Simulation summary

* HfSeO, freestanding sheet: HSE06@PBE (remark: doubtful) ionization potential 3.9 eV
* hexagonal zinc(II) sulfide (P6_3mc, hexagonal), started as P63mc (form 1): PET-OMat-S (machine-learned potential) V/N 20 A^3/atom; vs measured: ZnS (16-layer polytype, P63mc): volume = 19.78 Å³/atom (diffraction)
* orthorhombic FeCo3 (Cmmm, orthorhombic): revTPSS magnetization M 1.9 μB/atom
* hexagonal PrMn3C2 (P6/mmm, hexagonal), on the lattice of PrRu3C2: LDA spin polarisation in the vicinity of the Fermi level 20.88 %, largest single-site spin moment (m_max) 1.373 μB